{"compound": "Ti2Cd4O", "space_group": "P-3m1, no. 164", "method": "DFT-r2SCAN", "bulk modulus K [GPa]": 93}
{"compound": "cesium nitrite", "space_group": "P21, no. 4", "method": "r2SCAN+rVV10", "bulk modulus K [GPa]": 20}
{"compound": "W2Re3Co3B4", "space_group": "Pm, no. 6", "system": "without spin polarization", "method": "DFT-r2SCAN", "bulk modulus K [GPa]": 358}
{"compound": "D022 titanium trialuminide", "method": "DFT-PBE", "bulk modulus K [GPa]": 106, "lab value": "bulk modulus = 97 GPa (ultrasonic pulse echo)"}
{"compound": "TiPdGe", "space_group": "P-62m, no. 189", "method": "DFT-r2SCAN", "bulk modulus K [GPa]": 163}
{"compound": "K2TlBi", "space_group": "Fm-3m, no. 225", "method": "r2SCAN+rVV10", "bulk modulus K [GPa]": 19}
{"compound": "wolframite-type MgWO4", "space_group": "P2/c", "system": "no spin", "method": "DFT-r2SCAN", "bulk modulus K [GPa]": 150, "lab value": "MgWO4 (P2/c): bulk modulus = 144 GPa (single crystal, high-pressure single-crystal diffraction of Macavei and Schulz)"}
{"compound": "CoNi2CuAl2", "space_group": "P-3m1, no. 164", "method": "DFT-r2SCAN", "bulk modulus K [GPa]": 173}
{"compound": "LiMg2FeO4", "space_group": "I4/mmm, no. 139", "method": "r2SCAN+U", "bulk modulus K [GPa]": 160}
{"compound": "CeAlF6", "space_group": "R-3, no. 148", "method": "r2SCAN+U", "bulk modulus K [GPa]": 11}
{"compound": "Sn2Mo3O8", "space_group": "P3m1, no. 156", "method": "r2SCAN+rVV10", "bulk modulus K [GPa]": 47}
{"compound": "KNb(BO3)2", "space_group": "R-3m, no. 166", "method": "DFT-r2SCAN", "bulk modulus K [GPa]": 72}
{"compound": "Mo3Zn", "space_group": "Pm-3n, no. 223", "method": "DFT-r2SCAN", "bulk modulus K [GPa]": 237}
{"compound": "Ba2TlIn", "space_group": "Fm-3m", "method": "DFT-r2SCAN", "bulk modulus K [GPa]": 25}
{"compound": "La2NiCu3", "space_group": "Pmm2", "method": "DFT-r2SCAN", "bulk modulus K [GPa]": 76}
{"compound": "LiRhIrGa4", "space_group": "P4/mmm, no. 123", "method": "DFT-r2SCAN", "bulk modulus K [GPa]": 137}
{"compound": "Gd2PbGe2", "space_group": "P4/mbm, no. 127", "method": "DFT-r2SCAN", "bulk modulus K [GPa]": 70}
{"compound": "LaOsSi", "space_group": "P4/nmm, no. 129", "method": "DFT-r2SCAN", "bulk modulus K [GPa]": 72}
{"compound": "CaIn2As2", "space_group": "P63/mmc, no. 194", "method": "r2SCAN+rVV10", "bulk modulus K [GPa]": 55}
{"compound": "SrCdSn", "space_group": "P63mc", "method": "DFT-r2SCAN", "bulk modulus K [GPa]": 41}
{"compound": "CoRuAl2", "space_group": "Fm-3m, no. 225", "method": "DFT-r2SCAN", "bulk modulus K [GPa]": 209}
{"compound": "Sc2TaCu2P4", "space_group": "P-3m1, no. 164", "method": "DFT-r2SCAN", "bulk modulus K [GPa]": 128}
{"compound": "Sc2ThS4", "space_group": "C2/m, no. 12", "method": "DFT-r2SCAN", "bulk modulus K [GPa]": 73}
{"compound": "TiVIn2", "space_group": "P4/mmm, no. 123", "method": "DFT-r2SCAN", "bulk modulus K [GPa]": 92}
{"compound": "K2BeSiS4", "space_group": "C2, no. 5", "method": "DFT-r2SCAN", "bulk modulus K [GPa]": 21}
{"compound": "CrRu3", "space_group": "P63/mmc, no. 194", "method": "DFT-r2SCAN", "bulk modulus K [GPa]": 243}
{"compound": "Ca2Mg3Zn3Ge3", "space_group": "P-62m, no. 189", "method": "DFT-r2SCAN", "bulk modulus K [GPa]": 58}
{"compound": "Al3MoO6", "space_group": "R3", "method": "r2SCAN+U", "bulk modulus K [GPa]": 233}
{"compound": "Ta4CoP", "space_group": "P4/mcc", "method": "DFT-r2SCAN", "bulk modulus K [GPa]": 236}
{"compound": "hexagonal Cs2AgCrCl6", "method": "DFT-r2SCAN", "bulk modulus K [GPa]": 24}
{"compound": "Ti3NbHg2C2", "space_group": "P3m1, no. 156", "method": "DFT-r2SCAN", "bulk modulus K [GPa]": 145}
{"compound": "Li2TiGeO5", "space_group": "P1, no. 1", "method": "DFT-r2SCAN", "bulk modulus K [GPa]": 76}